Simulation summary

According to r2SCAN meta-GGA, YAlO3 (Pnma, #62) has a static dielectric constant ε0 of 16.5. In the lab, it shows a static permittivity of 16 (298 K).

At the HSE06+D3 level, NiSO4 (Cmcm) (remark: D3 may have made this false) shows an atomic volume of 10.5 Å³ per atom. In the lab, NiSO4 (Cmcm) shows a volume of 10.68 Å³/atom (diffraction).

At the r²SCAN+D3 level, cubic Laves phase HoIr2 shows an atomic volume of 17.4 Å³ per atom. Experimentally, it has a volume of 17.60 Å³/atom (diffraction).

At the B3LYP level, hexagonal FeGe (P6/mmm) shows a m_spin(Fe) of 2.85 μB. When FeGe (P6/mmm) is measured, the ordered moment is 1.67 μB (hexagonal, for Fe, 4.2 K).

According to PBEsol, Reuss's bound at 300 K, on the crystal relaxed again in that, rock-salt SrO (Fm-3m) has a B0 of 89 GPa. Experimentally, it has a bulk modulus of 87.3 GPa (298 K, adiabatic).

At the HSE06 hybrid DFT level, chalcopyrite CuAlS2 (at the r²SCAN equilibrium geometry) shows a calculated E_gap of 3.16 eV. Experimentally, it has a band gap of 3.5 eV (chalcopyrite, direct).

According to PBE+D3, pyrite-type NiS2 (Pa-3) (remark: D3 may have made this false) has an atomic volume of 14.3 Å³ per atom. Experiment gives NiS2 (Pa-3) a volume of 15.33 Å³/atom (diffraction).

At the DFT (PBEsol) level, ottemannite Sn2S3 (Pnma, #62) shows a unit cell dimension b of 3.768 Å and a lattice constant c of 13.823 Å. Measurements on Sn2S3 (Pnma) find a = 8.864, b = 3.747, c = 14.02 Å (diffraction, on the paper's own axes).

According to DD-RSH-CAM with spin-orbit coupling, Ba4B11O20F (Cmc21, #36) (at the r²SCAN equilibrium geometry) has a calculated E_gap of 9.12 eV.

According to r²SCAN+D4, delta-MoN (P63mc, #186) has a modulus of elasticity in shear (isotropic) of 209 GPa, an E (polycrystalline average) of 528 GPa, an orientation-averaged Poisson's ratio of 0.259, a C11 of 565 GPa, a C12 of 251 GPa and a C13 of 228 GPa. In experiments on MoN (P63mc), the shear modulus is 190 GPa (ultrasonic sound velocities).

According to vdW-DF2, Ni2TiIn (Fm-3m, #225) has a m_spin(Ni) of 0.00 μB and a m_spin(Ti) of 0.00 μB.

At the rVV10 level, Cu3Au-type Pd3Sn shows an atomic volume of 16.9 Å³ per atom. Measurements on it find a volume of 15.61 Å³/atom (diffraction).

At the RPA level, AlB2-type CrB2 (at the r²SCAN equilibrium geometry) shows a formation energy of -0.34 eV atom⁻¹. As measured, it has a formation enthalpy of -30 kcal/mol (298 K).

At the r²SCAN0 level, Ba2GdNbO6 double perovskite (I4/m, #87) shows a formation energy of -3.37 eV atom⁻¹.

According to vdW-DF3-opt2, K3B6O10Cl (R3m) has a cell parameter a of 10.073 Å and a lattice constant c of 8.824 Å. In experiments on K3B6O10Cl (R3m), a = 10.075, c = 8.864 Å (296 K, diffraction).

At the evGW0 level, SbSeI (Pnma, #62) (structure relaxed with r2SCAN+rVV10) shows a calculated E_gap of 2.27 eV. In experiments on it, the band gap is 1.66 eV.

According to LAK, rocksalt EuSe (Fm-3m, #225) has a m_spin(Eu) of 6.88 μB. Experiment gives EuSe (Fm-3m) an ordered moment of 6.96 μB (NaCl type, for Eu, extrapolated to 0 K).

At the revPBE level, LaAuSb2 (P4/nmm) shows a formation energy of -0.76 eV atom⁻¹.

According to DFT-LDA, CdSiP2 (I-42d) has a B0 of 88 GPa. Experiment gives it a bulk modulus of 97 GPa (chalcopyrite).

At the r²SCAN0 level, half-Heusler HfPdSn shows a calculated minimum direct energy gap of 2.63 eV.

At the DFT (PBE) level, Ca2CuO3 (Immm, #71) shows a longitudinal velocity of sound of 6.79 km/s, a vT of 3.82 km/s and a Debye temperature of 529 K. Measurements on Ca2CuO3 (Immm) find a Debye temperature of 521 K (single crystal, calorimetric, heat capacity).

At the optB86b-vdW level, hcp Dy shows a cell parameter a of 3.558 Å and a lattice constant c of 5.556 Å. Experiment gives it a = 3.591, c = 5.65 Å (hcp (α), 297 K).

At the RPBE level, zincblende ZnS (remark: without LO-TO splitting) shows an ω_max(Γ) of 246 cm^-1. Experimentally, ZnS (F-43m) has a highest zone-centre phonon of 277 cm⁻¹ (Raman scattering at room temperature).

According to PBE0, chalcopyrite CdGeAs2 has a modulus of elasticity in shear (isotropic) of 33.1 GPa, an E (polycrystalline average) of 84.4 GPa, an orientation-averaged Poisson's ratio of 0.276, a C11 of 95.9 GPa, a C12 of 46.7 GPa and a C13 of 49.0 GPa. Experimentally, CdGeAs2 (I-42d) has a shear modulus of 29.5 GPa, a Young's modulus of 76.2 GPa, a Poisson's ratio of 0.315, a C11 of 98 GPa (single crystal), a C12 of 60.5 GPa (single crystal) and a C13 of 59.7 GPa (tetragonal, single crystal, 298 K).

According to BLYP, ZnCo2O4 (Fd-3m, #227) has a cell parameter a of 8.247 Å. In experiments on ZnCo2O4 (Fd-3m), a = 8.047 Å (spinel).

At the rVV10 level, 2H-SnS2 (P-3m1, #164) shows a B0 of 37 GPa. In the lab, it shows a bulk modulus of 29 GPa (berndtite, single crystal, linear P-V fit to 5 GPa, static compression).

At the MS2 level, rhombohedral perovskite CsGeI3 shows an atomic volume of 42.6 Å³ per atom. Experimentally, it has a volume of 42.79 Å³/atom (293 K, diffraction).

At the r2SCAN meta-GGA level, alpha-InCl (P213, #198) shows a crystal cohesive energy of 2.83 eV atom⁻¹. As measured, it has a cohesive energy of 2.95 eV per atom.

According to r2SCAN meta-GGA, cubic KNbO3 has a cell parameter a of 3.997 Å. In the lab, it shows a = 4.007 Å (perovskite, single lattice constant given, cubic cell implied).

At the HSE06 hybrid DFT level, KPb2Cl5 (P21/c, #14) (remark: it relaxed far from the starting structure; without LO-TO splitting) shows an ω_max(Γ) of 214 cm^-1.

According to r²SCAN+D3, AlB2-type TaB2 (P6/mmm) has an atomic volume of 9.0 Å³ per atom. When it is measured, the volume is 8.90 Å³/atom (diffraction).

At the B3LYP level, zincblende AlSb (remark: of the electrons alone, at long wavelengths) shows a refractive index n of 3.16 and a n_max − n_min of 0.000. In the lab, AlSb (F-43m) shows a refractive index of 3.2 (optical region).